Benchmark for Dy2Co7B3 (P6/mmm)

Lattice constant c
- calculated, DFT-PBE: 12.74 Å
- lab: 12.84 Å (298 K)
- lab: 12.796 Å (diffraction)

Volume
- calculated, DFT-PBE: 11.57 Å³/atom
- calculated, DFT-r2SCAN: 11.44 Å³/atom
- lab: 11.73 Å³/atom (diffraction)

Lattice constant a
- calculated, DFT-PBE: 5.018 Å
- lab: 5.046 Å (298 K)
- lab: 5.04 Å (diffraction)
- lab: 5.049 Å (298 K)